Computed values

ordered BeHgS₀.₅Te₁.₅ (space group #25) | PET-MAD-S 1.6 (machine-learned potential) (remark: without LO-TO splitting) | highest zone-center phonon frequency 476 cm-1
Ta2Co (space group I4/mcm) | PET-OMAD-S (machine-learned potential) (remark: without LO-TO splitting) | highest zone-center phonon frequency 288 cm-1
ordered TaSnS₃.₅Se₀.₅ (space group #156) | r²SCAN+D3(BJ) (remark: without LO-TO splitting) | highest zone-center phonon frequency 387 cm-1
Y-Sc-Ag-In compound YScAgIn (space group #216) | DFT-PBEsol (remark: without LO-TO splitting) | highest zone-center phonon frequency 173 cm-1
Ca2C3 (space group C2/m) | DFT-r2SCAN (remark: without LO-TO splitting) | highest zone-center phonon frequency 1673 cm-1
Fe-Pd-Ni compound Fe₂Pd₃Ni (space group #12) | DFT-PBEsol (remark: without LO-TO splitting) | highest zone-center phonon frequency 243 cm-1
ordered NbNiSi₀.₂₅Ge₀.₇₅ (space group #107), +1.5% [110] uniaxial strain | SevenNet-0 (machine-learned potential) (remark: without LO-TO splitting) | highest zone-center phonon frequency 364 cm-1
SiGe (space group Pmma) | DFT-PBEsol (remark: without LO-TO splitting) | highest zone-center phonon frequency 480 cm-1; vs experimental value: Si0.5Ge0.5 (diamond-type random alloy, Fd-3m): highest zone-centre phonon = 490 cm⁻¹ (film, 300 K, Raman scattering)
orthorhombic HgO | vdW-DF-cx (remark: doubtful: it relaxed to a cell whose proportions differ from the given one's by over 8%; without LO-TO splitting) | highest zone-center phonon frequency 460 cm-1
Rb₂GaF₅ (rubidium gallium fluoride) (space group #123), lattice parameters set to K₂GaF₅ values | DFT-r2SCAN (remark: without LO-TO splitting) | highest zone-center phonon frequency 540 cm-1
LaAu₂Ge₂ (lanthanum gold germanide) (space group #139) | HSEsol (remark: without LO-TO splitting) | highest zone-center phonon frequency 261 cm-1
HfMoGe₄ (hafnium molybdenum germanide) (space group #12), lattice parameters set to NbMoGe₄ values | DFT-PBEsol (remark: without LO-TO splitting) | highest zone-center phonon frequency 244 cm-1